Calculated properties

HSE06 hybrid DFT run on Cd2S5SeZn4 [R3m], In_{Zn} (site 1 of 4), 1 in 16 finished: calculated width of the largest electronic gap close to EF = 1.179 eV, calculated highest occupied to lowest unoccupied eigenvalue gap = 0.000 eV
HSE12 run on MgSc2MoO6 [R3], neutral Mg-on-Sc antisite (site 1 of 2), 40-atom cell finished: calculated width of the largest electronic gap close to EF = 2.238 eV, calculated highest occupied to lowest unoccupied eigenvalue gap = 0.000 eV, total magnetic moment per cell = 7 μB, maximum site-projected spin moment = 1.262 μB
HSE06 hybrid DFT run on AgAlSe4Zn2 [I-42m], As_{Se}, 1 in 16 finished: calculated width of the largest electronic gap close to EF = 1.632 eV, calculated highest occupied to lowest unoccupied eigenvalue gap = 0.000 eV
HSE06 hybrid DFT run on NaRaIrH6 [F-43m], neutral O interstitial, 36-atom cell finished: calculated width of the largest electronic gap close to EF = 2.120 eV, calculated highest occupied to lowest unoccupied eigenvalue gap = 0.497 eV, total magnetic moment per cell = 2 μB, maximum site-projected spin moment = 1.343 μB
HSE06 hybrid DFT run on Pb6SnS7 [Immm], Cl substituting for S (site 4 of 4), 1 in 14 finished: calculated width of the largest electronic gap close to EF = 0.652 eV, calculated highest occupied to lowest unoccupied eigenvalue gap = 0.000 eV
r2SCANh run on Cd4HgS2Se3 [P1], Te_{S} (next to 4 Cd), 1 in 6 finished: calculated width of the largest electronic gap close to EF = 1.248 eV, calculated highest occupied to lowest unoccupied eigenvalue gap = 1.248 eV
HSE06 hybrid DFT run on CdO3Zn2 [Pm], Va_{Cd} (q = 0) (site 1 of 2), 24-atom cell finished: calculated width of the largest electronic gap close to EF = 0.946 eV, calculated highest occupied to lowest unoccupied eigenvalue gap = 0.419 eV, total magnetic moment per cell = 2 μB, maximum site-projected spin moment = 0.552 μB
DFT (PBEsol) run on MgGe2O5 [C2/c] finished: calculated width of the largest electronic gap close to EF = 2.306 eV, calculated highest occupied to lowest unoccupied eigenvalue gap = 2.306 eV
HSE06 hybrid DFT run on SnGe9Si6 [R3m], neutral Sn-on-Si antisite (site 5 of 6), 48-atom cell finished: calculated width of the largest electronic gap close to EF = 0.803 eV, calculated highest occupied to lowest unoccupied eigenvalue gap = 0.803 eV
DD-r2SCANH run on ScInGa2O6 [Cm], N substituting for O (next to 3 Ga), 1 in 18 finished: calculated width of the largest electronic gap close to EF = 4.535 eV, calculated highest occupied to lowest unoccupied eigenvalue gap = 4.535 eV, total magnetic moment per cell = 1 μB, maximum site-projected spin moment = 0.760 μB
HSE06 hybrid DFT run on CuHO5SeTl [P21/m], Al_{Tl}, 1 in 4 (remark: not the ground state; doubtful) finished: calculated width of the largest electronic gap close to EF = 1.377 eV
optB88-vdW run on Se3TeW2 [P2/m] finished: calculated width of the largest electronic gap close to EF = 0.819 eV, calculated highest occupied to lowest unoccupied eigenvalue gap = 0.819 eV
HSE06 hybrid DFT run on Al3As4Ga4P3 [R3m] finished: calculated width of the largest electronic gap close to EF = 1.988 eV, calculated highest occupied to lowest unoccupied eigenvalue gap = 1.988 eV
M08-SO run on Cd4S3Te [P-4m2], Sb substituting for S (site 2 of 2), 1 in 12 (remark: doubtful) finished: calculated width of the largest electronic gap close to EF = 0.402 eV, total magnetic moment per cell = 1 μB, maximum site-projected spin moment = 0.458 μB
GAM run on Ag2AsF5O [Imm2] finished: calculated width of the largest electronic gap close to EF = 1.804 eV, calculated highest occupied to lowest unoccupied eigenvalue gap = 1.804 eV
HSE12 run on O4SiZn2 phase II, Ti_{Si}, 1 in 4 finished: calculated width of the largest electronic gap close to EF = 5.317 eV, calculated highest occupied to lowest unoccupied eigenvalue gap = 5.317 eV; vs measured: undoped O4SiZn2 (willemite, R-3): band gap 5.4 eV
evGW0@r2SCAN run on Cs2F6KRh [Fm-3m] finished: calculated width of the largest electronic gap close to EF = 6.862 eV, calculated highest occupied to lowest unoccupied eigenvalue gap = 6.862 eV
DFT (PBEsol) run on B3Si [C2/m], Hg_{B} (site 4 of 4), 1 in 48 (remark: doubtful: the cells may be in different spin or electronic states, so their differences needn't come from the stated change) finished: calculated width of the largest electronic gap close to EF = 0.412 eV, calculated highest occupied to lowest unoccupied eigenvalue gap = 0.000 eV; vs measured: undoped B3Si (Imma): band gap 2.0 eV (diffuse reflectance)
RS-DDH run on orthorhombic GaLaO3 [Pnma], Sr_{La}, 1 in 8 (remark: doubtful: the k-mesh, or the interpolation on it, may be too coarse) finished: calculated width of the largest electronic gap close to EF = 5.014 eV; vs measured: undoped GaLaO3 (orthorhombic perovskite, Pnma): band gap 4.4 eV
TASK run on O5SiSr3 [P4/ncc] finished: calculated width of the largest electronic gap close to EF = 6.307 eV, calculated highest occupied to lowest unoccupied eigenvalue gap = 6.307 eV
PBE0 run on CsS2Sc [R3m] finished: calculated width of the largest electronic gap close to EF = 3.433 eV, calculated highest occupied to lowest unoccupied eigenvalue gap = 3.433 eV
HSE06 hybrid DFT run on orthorhombic InS [Pnnm], Cr substituting for In, 1 in 16 (remark: doubtful: it relaxed to a cell whose proportions differ from the given one's by over 8%) finished: calculated width of the largest electronic gap close to EF = 1.886 eV, calculated highest occupied to lowest unoccupied eigenvalue gap = 1.886 eV, total magnetic moment per cell = 3 μB, maximum site-projected spin moment = 3.006 μB; vs measured: undoped InS (β, orthorhombic, Pnnm): band gap 2.07 eV (indirect)
HSE06 hybrid DFT run on Ag5P2Se8Sn [P1], far pair finished: calculated width of the largest electronic gap close to EF = 1.131 eV, calculated highest occupied to lowest unoccupied eigenvalue gap = 1.131 eV
mBEEF run on Ge9Si5 [Cm], neutral Si interstitial, 42-atom cell finished: calculated width of the largest electronic gap close to EF = 0.833 eV, calculated highest occupied to lowest unoccupied eigenvalue gap = 0.000 eV